DFT results

[DFT (PBEsol)] Zr4Pd3PtIn8 (space group I4/mmm): ΔE_f = -0.5 eV per atom
[r2SCAN+rVV10] AuFeZn (space group P4/nmm) (remark: doubtful: it includes the strain energy of another functional's geometry): ΔE_f = -0.1 eV per atom
[DFT-LDA] Y2Cu2O5 (space group C2/m) (remark: doubtful: it includes the strain energy of another functional's geometry): ΔE_f = -2.5 eV per atom [observed: Y2Cu2O5 (Pna21): formation enthalpy -2210 kJ/mol (powder, 298.15 K)]
[DFT (PBEsol)] Co2Fe3Ge3Ni (space group Amm2): ΔE_f = -0.1 eV per atom
[r2SCAN+SOC] TaWN2 (space group Pc): ΔE_f = -0.7 eV per atom
[GAM] Ba4F10Sn (space group I4/m) (remark: doubtful: it includes the strain energy of another functional's geometry): ΔE_f = -3.6 eV per atom
[hybrid DFT (HSE06)] RuSe4W2 (space group P-1): ΔE_f = -0.6 eV per atom
[WC] SrIn5 (space group Cmmm) (remark: doubtful: it includes the strain energy of another functional's geometry): ΔE_f = -0.3 eV per atom